AlTaO4 in I41md | r²SCAN | ε$_s$ 29
Al$_2$PdV in P4/mmm, no. 123 | HISS | second-order elastic constant C$_{44}$ 79.94 GPa
BeCd$_4$MgSe$_5$Te in Cm, no. 8 | PBEsol | lowest Γ-point phonon frequency excluding acoustic modes (imaginary reported as negative) 31.81 cm^-1
ordered Mg$_{0.75}$Zn$_{0.25}$S$_{0.5}$Se$_{0.5}$ in R3m, no. 160 | PBEsol | mean atomic volume 23 A^3/atom
magnesium germanium nitride in R3m, no. 160, under uniaxial strain of +1% in the [0001] direction, other dimensions fixed | HSE06 | computed band gap E$_g$ 1.5 eV [observed: MgGeN2 (Pna21): band gap 4.28 eV (film, optical transmittance)]
Mo$_8$Pd in I4/mmm, no. 139 | SG4 | mean atomic volume 15 A^3/atom
Ga$_2$N$_4$SiZn in I$\bar{4}$2m, no. 121 | LDA | computed smallest valence-to-conduction band gap at the same k-point 2.901 eV
Cl$_6$Rb$_2$Ta in Fm$\bar{3}$m, no. 225 | r²SCAN+SOC | enthalpy of formation -1.9 eV atom⁻¹ [observed: Cl6Rb2Ta (phase not stated): formation enthalpy -1669 kJ/mol, or -1.922 eV/atom (single crystal, 298 K)]
As$_2$BrO$_4$Sm in P4/mmm, no. 123 | HSE06 | net magnetic moment μ 0.6 Bohr magnetons per atom
ordered BaI$_{0.5}$Cl$_{1.5}$ in Cm, no. 8 | r²SCAN | computed band gap E$_g$ 4.6 eV
BrI$_2$PZn$_3$ in Pm, no. 6 | rMGGAC | electron effective mass m* 0.31 mₑ
InGaN2 in R-3m, at 1.5 GPa | r²SCAN | volumetric strain -0.696 %
CdPbSe$_2$ in R$\bar{3}$m, no. 166, under uniaxial strain of +2% in the [0001] direction | r²SCAN (remark: without LO-TO splitting) | highest phonon wavenumber at q = 0 (without LO–TO splitting) 154 cm^-1
SrNi2Al in R-3m | PET-OMat-S (machine-learned potential) | G$_H$ 28.23 GPa | VRH Young's modulus 73.18 GPa | second-order elastic constant C$_{11}$ 135.9 GPa | second-order elastic constant C$_{12}$ 58.79 GPa | second-order elastic constant C$_{13}$ 22.22 GPa | second-order elastic constant C$_{33}$ 86.98 GPa
CuIrNi in I4mm, no. 107 | PBEsol | computed band gap E$_g$ 0.0 eV
B2NAs in P-4m2, +0.8% uniaxial strain along [001] | r²SCAN | E$_{strain}$ 0.750 meV atom⁻¹ | axial stress under uniaxial loading (tensile positive) 3.363 GPa
GePd$_3$Si$_4$ in R3, no. 146 | HSE06 (remark: doubtful: it includes the strain energy of another functional's geometry) | enthalpy of formation -0.1 eV atom⁻¹
ordered Mg$_{0.125}$Zn$_{0.875}$S$_{0.75}$Se$_{0.25}$ in P3m1, no. 156 | PBEsol | orientationally averaged effective hole mass (harmonic average) 0.397 mₑ | G$_H$ 29.62 GPa | VRH Young's modulus 78.08 GPa | second-order elastic constant C$_{11}$ 114.4 GPa | second-order elastic constant C$_{12}$ 54.98 GPa
ordered LaCo$_2$Sb$_{1.5}$As$_{0.5}$ in Amm2, no. 38 | WC | average DOS within approximately ±0.4 eV of the Fermi level 0.750 states/eV per atom | spin polarization near the Fermi level -34.53 % | maximum site-projected spin moment 0.866 Bohr magnetons
MnRuP4 in P2/m | r²SCAN | enthalpy of formation -0.5 eV atom⁻¹
GaOPZn in Pca2$_1$, no. 29 | PBEsol | compression modulus 100 GPa
CaO$_3$Ta in P4/mbm, no. 127 | LDA | mean atomic volume 12 A^3/atom
ZrTiGe2O8 in C222 | r²SCAN | length of lattice vector a 5.315 Å | lattice parameter b 9.903 Å | c-axis length 5.323 Å | mass density 4.888 g/cm3 | avg. NN distance r$_{NN}$ 1.910 Å
CoGa$_5$LaNi in Imm2, no. 44 | r²SCAN | enthalpy of formation -0.5 eV atom⁻¹